First-principles data

Task: estimate the PBEsol+D3(BJ) result for Cu1 Ga1 Hg2 Te4 (space group No. 82) (remark: doubtful: it includes the strain energy of another functional's geometry).
Answer: E_f -0.12 eV per atom

Q: What does r2SCAN give for W2B (space group I4/mcm) (-1.5% uniaxial strain along [001])?
A: The V/N is 12.2 Å³/atom.
When unstrained W2B (I4/mcm) is measured, the volume is 12.26 Å³/atom (diffraction).